compound  space group  system  lab value  functional  remark  result
Co$_8$RuS$_8$  I4/mmm  Se on the S site (Se$_{S}$) (4-fold site), substituted fraction x = 1/16  -  r2SCAN meta-GGA  -  density of states within about 0.4 eV of the Fermi energy 0.523 states/eV per atom
AsAuTe (010)  P$\bar{1}$  d$_{slab}$ = 10.7 Å  -  rev-vdW-DF2  -  work function φ 4.41 eV
Cu$_3$SiTi$_2$ (10$\bar{1}$0)  P6$_3$/mmc  d$_{slab}$ = 12.6 Å  -  HSE06 hybrid DFT  doubtful  work function φ 3.78 eV
zinc-blende InP  F-43m  Mo substituting for In, 1 in 16  undoped InP (zincblende, F-43m): band gap = 1.34 eV (300 K, direct)  DFT (PBEsol)  doubtful  computed largest gap near E$_F$ 0.530 eV
RhSnZn  F$\bar{4}$3m  -  -  HSE06 hybrid DFT  -  density of states within about 0.4 eV of the Fermi energy 0.378 states/eV per atom
CsCuF3  P4/mbm  (101) surface, 11.7 Å film  -  SOGGA  doubtful: it includes the strain energy of another functional's geometry  surface formation energy 0.33 J/m^2
Fe$_3$Ge  Pm$\bar{3}$m  -  ordered moment = 2.2 μB (for Fe, magnetization and Mossbauer spectroscopy)  rev-vdW-DF2  -  density of states within about 0.4 eV of the Fermi energy 0.933 states/eV per atom; spin polarization near E$_F$ -53.37 %; highest spin moment of any atom 2.107 μ_B
B2 RhZn (110)  -  d$_{slab}$ = 6.3 Å  -  HSE06 hybrid DFT  -  density of states within about 0.2 eV of the Fermi energy 0.466 states/eV per atom
Bi$_2$Pd  Pa$\bar{3}$  -  -  r2SCAN meta-GGA  -  cell parameter a 6.773 Å
B11 AgTi  -  Hf on the Ti site (Hf$_{Ti}$), substituted fraction x = 1/16  -  HSE06 hybrid DFT  -  density of states within about 0.4 eV of the Fermi energy 0.316 states/eV per atom
silicon diselenide  P$\bar{4}$m2  2D sheet, N = 3 layers  -  DFT-LDA  -  harmonic average of the effective mass of holes over crystal directions 0.530 mₑ
CoNiPdPt (100)  I$\bar{4}$m2  d$_{slab}$ = 5.6 Å  -  PBEsol+SOC  -  work function φ 5.12 eV
AuSiSr  P3m1  neutral Si vacancy (V$_{Si}$), 54-atom supercell, referenced to the pure elements  -  PET-OMat-S (machine-learned potential)  -  formation energy E$_f$ 0.90 eV
Al$_2$Cu$_4$Y (101)  I4/mmm  d$_{slab}$ = 7.9 Å  -  vdW-DF3-opt2  doubtful  density of states within about 0.2 eV of the Fermi energy 0.359 states/eV per atom
Co$_2$Hf$_5$Zr  Cm  -  -  r2SCAN meta-GGA  -  mean separation ⟨d⟩ between zirconium and its 2 closest neighbors 2.560 Å; mean separation ⟨d⟩ between hafnium and its 2 closest neighbors 2.568 Å
AuIn$_4$PdSr$_2$ (010)  Amm2  d$_{slab}$ = 9.1 Å  -  r2SCAN+SOC  -  work function φ 3.54 eV
AuNbTi (001)  P4/nmm  d$_{slab}$ = 9.2 Å  -  rMS-RPBEl  -  density of states within about 0.2 eV of the Fermi energy 1.210 states/eV per atom
CoCrFeGa (110)  F$\bar{4}$3m  d$_{slab}$ = 4.0 Å  -  vdW-DF  doubtful  net magnetic moment μ 0.01 μB per atom
CuTa$_2$W  -  (110) surface slab, thickness ≈ 9 Å  -  DFT-LDA  -  work function φ 4.72 eV
CaFeO$_5$Ta  C2/c  neutral O vacancy (V$_{O}$) (site 1 of 3), supercell size: 32 atoms  -  DFT-LDA  -  total spin magnetic moment of the cell 0.065 μ_B; highest spin moment of any atom 3.535 μ_B
RuPtO4  P21/c  neutral B interstitial, 24-atom cell  -  r2SCAN meta-GGA  -  density of states within about 0.4 eV of the Fermi energy 0.354 states/eV per atom
chalcopyrite copper gallium disulfide  -  Rh on the Cu site (Rh$_{Cu}$), substituted fraction x = 1/8  -  DFT (PBEsol)  doubtful: the moment doesn't fit the electron count, so bands are partly filled on this k-mesh  computed electronic gap between occupied and empty levels 0.000 eV
InRh$_4$Sn$_6$  I$\bar{4}$2m  -  -  HSE06 hybrid DFT  doubtful: it includes the strain energy of another functional's geometry  heat of formation -0.54 eV/atom
Al$_3$In$_2$P$_5$ (100)  C2  d$_{slab}$ = 4.4 Å  -  DFT (PBEsol)  -  VBM depth below vacuum 4.80 eV
CuIrMg$_4$  P4/mmm  -  -  DFT (PBEsol)  -  heat of formation -0.14 eV/atom
CdS$_2$Se$_3$Zn$_4$ (100)  Imm2  d$_{slab}$ = 7.9 Å  -  optPBE-vdW  -  E$_{vac}$ − E$_{CBM}$ 4.18 eV
rubidium rhodizonate  C2/m  neutral O vacancy (V$_{O}$) (site 2 of 2), supercell size: 28 atoms  -  BLYP  -  total spin magnetic moment of the cell 2 μ_B; highest spin moment of any atom 0.329 μ_B
Al$_4$CoNi$_2$Pt  I4/mmm  neutral Co antisite on the Pt site (Co$_{Pt}$), 32-atom supercell, referenced to the pure elements  -  SCAN+rVV10  doubtful: it includes the strain energy of another functional's geometry  formation energy E$_f$ 1.35 eV
Ag3Te2  P-421m  -  -  PET-OMAD-S (machine-learned potential)  without LO-TO splitting  highest phonon wavenumber at q = 0 (without LO–TO splitting) 160 cm^-1
UPdSn  P63/mmc  (10-10) surface, 8.5 Å film  -  r2SCAN meta-GGA  -  density of states within about 0.2 eV of the Fermi energy 0.801 states/eV per atom; spin polarization near E$_F$ 34.76 %; highest spin moment of any atom 2.443 μ_B
Ba$_2$MgP$_2$ (100)  Cmc2$_1$  d$_{slab}$ = 8.9 Å  -  HISS  -  computed minimum direct band gap 1.351 eV
CoSiTi  P31m  Y on the Ti site (Y$_{Ti}$), substituted fraction x = 1/9  -  DFT (PBEsol)  -  density of states within about 0.4 eV of the Fermi energy 0.713 states/eV per atom